DFT results

DFT (PBE) run on ordered Ga0.5Al0.5P (space group P3m1), point defect V_{Ga}^{×}, 36-atom supercell finished: avg. 1NN radial relaxation around the defect (+ outward, − inward) = -0.063 Å, max. displacement of host atoms = 0.102 Å
DFT (PBE) run on GeSe, isolated sheet, with -1% equibiaxial strain applied in the sheet plane (remark: doubtful) finished: electron affinity (EA) = 3.30 eV
r2SCAN meta-GGA run on ScBC (space group P63/mmc) finished: average DOS within approximately ±0.2 eV of the Fermi level = 0.118 states/eV per atom
r2SCAN meta-GGA run on SbTiO3 (11-20) (space group R3m), 8.5-Å-thick slab (remark: doubtful) finished: E_surf = 0.31 J/m2
rVV10 run on TaWSSe3 (space group P3m1), Fe substituting for W, 1 in 4 finished: substitution energy = 1.97 eV
PBE0@PBE run on Ga3PAsSb (space group Cm) finished: theoretical direct band gap = 1.423 eV
DFT (PBE) run on SnSi2O6 (space group C2), point defect Ga_{Sn}, substituted fraction x = 1/4 finished: substitution energy = 1.08 eV
DFT-LDA run on HfSiC2 (11-20) (space group P3m1), 10.0-Å-thick slab finished: E_surf = 1.59 J/m2
SevenNet-l3i5 (machine-learned potential) run on YNiSb (space group F-43m) finished: volume = 21.4 A^3/atom [experiment: volume = 20.96 Å³/atom (diffraction)]
PET-OMAD-S (machine-learned potential) run on NbSiC2 (space group P63mc), N substituting for C (next to 1 Nb and 3 Si), 1 in 16 finished: substitution energy = -1.58 eV
HSE06 hybrid DFT run on BiSbSe3, isolated sheet finished: VBM depth below vacuum = 5.88 eV
r2SCAN meta-GGA run on BeCd4Se2Te3 (010) (space group Cm), 4.3-Å-thick slab finished: ⟨dNN⟩ = 2.500 Å, z_max − z_min of the slab's atomic positions = 3.336 Å, smallest interatomic separation = 2.154 Å